DFT results

At the GFN1-xTB (tight binding) level, Al2GaAs3 in R3 shows a compression modulus of 63 GPa.

According to DFT (LDA), ordered Sn₀.₇₅Ge₀.₂₅Se in Pm, #6 (uniaxial [010] strain of -2.25%) has a minimum optical phonon frequency ω_min at the Γ point (imaginary modes negative) of 35.17 cm^-1.

According to DFT (LDA), GaKS₄Sn in I4̄, #82 ((001) biaxial strain, ε = +1.5%) has an energy relative to the unstrained structure of 1.592 meV/atom and an average in-plane stress (σxx + σyy)/2 (tensile > 0) of 0.651 GPa.

According to TM, GaNTi₂ in R3m, #160 has a near-Fermi-level density of states (DOS, window half-width ≈ 0.2 eV) of 0.455 states/eV per atom and a ⟨vF⟩ of 3.481 10⁵ m/s.

According to DFT (r2SCAN), K₂LaO₄Y in P2/m, #10 ([010]–[001] shear strain: +2.25%) has a computed energy gap of 4.0 eV.

At the r2SCAN+D3(BJ) level, Ba₃Ga₂O₉W in P3̄m1, #164 shows an atomic volume of 13 Å³ per atom.

At the r2SCAN+D3(BJ) level, Rh2CdCu3 in Cmmm shows a formation energy per atom of 0.0 eV atom⁻¹.

At the DFT-PBEsol level, ZrTe in P-6m2 (+0.75% uniaxial strain along [11-20]) shows a computed energy gap of 0.0 eV.

According to PET-OMat-S (machine-learned potential), NaO₃ in P2₁, #4 (uniaxial [001] strain of -1%) has an atomic volume of 14 Å³ per atom. As measured, unstrained NaO3 (Imm2) has a volume of 13.33 Å³/atom (diffraction).

According to DFT (r2SCAN), Cu₂GeS₂Se₂Zn in C2, #5 has a frequency of the highest optical mode at Γ in the computed cell of 350.5 cm^-1 and a Cu₂ZnGeSe₄–Cu₂ZnGeS₄ mixing energy (I4̄2m endmembers as reference) of 4.083 meV/atom.

At the PET-MAD-S 1.6 (machine-learned potential) level, CsLi₂RbS₂ in P4mm, #99 shows a minimum optical phonon frequency ω_min at the Γ point (imaginary modes negative) of 65.96 cm^-1, an average lattice thermal conductivity at 300 K of 1.654 W/(m K), a phonon thermal conductivity κph in the plane normal to c at 300 K of 2.120 W/(m K), a κL along the c axis at 300 K of 0.720 W/(m K) and a directionally averaged lattice thermal conductivity at 300 K without isotope scattering of 1.661 W/(m K).

According to DFT (LDA), S₂Se₃TeZn₆ in P3m1, #156 (remark: doubtful: it includes the strain energy of another functional's geometry) has a formation energy per atom of -0.7 eV atom⁻¹.

According to SevenNet-l3i5 (machine-learned potential), ordered Cs₀.₅Rb₁.₅Se in P4̄m2, #115 (remark: without LO-TO splitting) has a highest-frequency Γ mode without LO–TO splitting of 99 cm^-1.

According to DFT-PBEsol, FeNb₂V₃ in R3̄m, #166 ((0001) biaxial strain, ε = -1.5%) has a near-Fermi-level density of states (DOS, window half-width ≈ 0.2 eV) of 0.959 states/eV per atom, an energy relative to the unstrained structure of 5.799 meV/atom and an average in-plane stress (σxx + σyy)/2 (tensile > 0) of -4.228 GPa.

At the PET-MAD-S 1.6+D3(BJ) (machine-learned potential) level, Mo₃S₄Se₄W in P1, #1 shows an atomic volume of 19 Å³ per atom.

At the SOGGA11-X level, CaO₂ in C2/c, #15 shows a computed energy gap of 7.9 eV.